Computed values

- L10 FePt, +2% uniaxial strain parallel to [100]: r2SCAN+SOC density of electronic states g(E) within roughly 0.2 eV on either side of the Fermi level 0.648 states/eV per atom, largest atomic spin magnetic moment 3.265 μ_B, maximum absolute local orbital moment 0.061 μ_B [measured: FePt (P4/mmm): ordered moment = 2.8 μB (for Fe, by neutron diffraction, on a bulk sample)]
- Mo2Si (space group I4/mcm), strained +5.4% in shear between [100] and [001]: LDA lowest optical-branch frequency at the BZ center (negative for an imaginary mode) 143.5 cm-1
- TiHfS4 (space group P-6m2): HSE06+D3(BJ) lowest optical-branch frequency at the BZ center (negative for an imaginary mode) 30.89 cm-1
- Rb2BiSbO4 (space group C2): SevenNet-0 (machine-learned potential) E_form -1.47 eV per atom
- Sc2InAlN4 (space group R-3m): PBEsol (remark: without LO-TO splitting) highest phonon wavenumber at q = 0 (without LO–TO splitting) 672 cm-1
- AlVO4 (space group F-43m), (001) in-plane biaxial strain of -2%: HSE06 mass density 1.917 g/cc, avg. NN distance r_NN 1.691 Å, shortest V–neighbor distance in the first coordination shell 1.682 Å, largest V–ligand distance in the first coordination shell 1.682 Å, perpendicular strain ε_⊥ along the (001) normal 2.953 %
- TiNb3S8 (space group R3m): PBEsol+SOC density of electronic states g(E) within roughly 0.4 eV on either side of the Fermi level 0.684 states/eV per atom, largest atomic spin magnetic moment 0.186 μ_B, maximum absolute local orbital moment 0.017 μ_B
- In2At3 (space group I41/amd): PET-MAD-S 1.6 (machine-learned potential) E_form -0.51 eV per atom
- Sc3Ru2Rh (space group P-3m1): PBEsol mass density 7.628 g/cc, avg. NN distance r_NN 2.740 Å, cell parameter a 4.487 Å, c-axis lattice parameter 5.493 Å, avg. distance from Rh to its 8 NNs 2.752 Å, avg. distance from Ru to its 8 NNs 2.745 Å
- KRbTl2O2 (space group Cm), -2.4% biaxial (010) strain at constant perpendicular cell length: EV93 mean clamped-ion dielectric constant 4.799, n_∞ (orientational average) 2.191
- KRbAl2S4 (space group Pm): HSE06 maximum zone-centre phonon frequency ω_max of the modelled cell 541.1 cm-1
- Ta3Nb3Cd3Ag (space group Amm2): PBEsol density of electronic states g(E) within roughly 0.4 eV on either side of the Fermi level 0.623 states/eV per atom, G_H 56.15 GPa, E_VRH 147.9 GPa, maximum zone-centre phonon frequency ω_max of the modelled cell 211.6 cm-1, mixing enthalpy with respect to Amm2 Ta6Cd3Ag and Amm2 Nb6Cd3Ag -1.359 meV/atom, Poisson's ratio (Voigt–Reuss–Hill average) 0.317
- Na2LiAg3C6 (space group R32), +0.75% uniaxial strain parallel to [11-20]: r2SCAN mean atomic volume 19.8 A^3/atom
- chalcopyrite AgInSe2: r2SCANh theoretical E_g 0.92 eV [measured: band gap = 1.24 eV (chalcopyrite, 300 K)]
- Na2TlPS4 (space group I-42m): MACE-MPA-0 (machine-learned potential) elastic stiffness coefficient c11 44.62 GPa, elastic stiffness coefficient c12 14.53 GPa, elastic stiffness coefficient c13 15.80 GPa, elastic stiffness coefficient c33 32.71 GPa, elastic stiffness coefficient c44 7.65 GPa
- YPd2Si2 (space group I4/mmm): LDA mean atomic volume 16.3 A^3/atom
- Ag2InGaTe4 (space group I-42m): HISS theoretical E_g 0.97 eV [measured: AgGa0.5In0.5Te2 (alloy, I-42d): band gap = 1.16 eV (film, 295 K, optical absorption edge)]
- Hf2ZnN (space group P63/mmc), at 1.5 GPa: r2SCAN volume change -0.962 %
- CGe8Si3 (space group P3m1): PBEsol Debye temperature from elastic constants 388.1 K
- HfZrTa2Ge2 (space group I4mm): BLYP (remark: doubtful: it includes the strain energy of another functional's geometry) E_form -0.45 eV per atom
- HgZn4Te5 (space group I-4m2), at 2 GPa: Stillinger-Weber (force field) mean atomic volume 28.3 A^3/atom
- SrAl2O4 (space group Pnma): PBEsol E_form -2.99 eV per atom [measured: SrAl2O4 (P21): formation enthalpy = -2338.9 kJ/mol (298 K)]
- MgZnSi (space group F-43m): AM05 density of electronic states g(E) within roughly 0.4 eV on either side of the Fermi level 0.118 states/eV per atom, maximum zone-centre phonon frequency ω_max of the modelled cell 329.5 cm-1
- InS (space group Pnnm), (001) in-plane biaxial strain of +0.5%: r2SCAN cell parameter a 4.719 Å, b-axis lattice constant 10.73 Å, c-axis lattice parameter 3.958 Å, mass density 4.870 g/cc, avg. NN distance r_NN 2.531 Å, shortest S–neighbor distance in the first coordination shell 2.531 Å [measured: InS (orthorhombic, Pnnm): a = 4.451, b = 10.65, c = 3.946 Å (single crystal, 275 K, single-crystal X-ray diffraction, on the paper's own axes); unstrained InS (Pnnm): density = 5.18 g/cm³]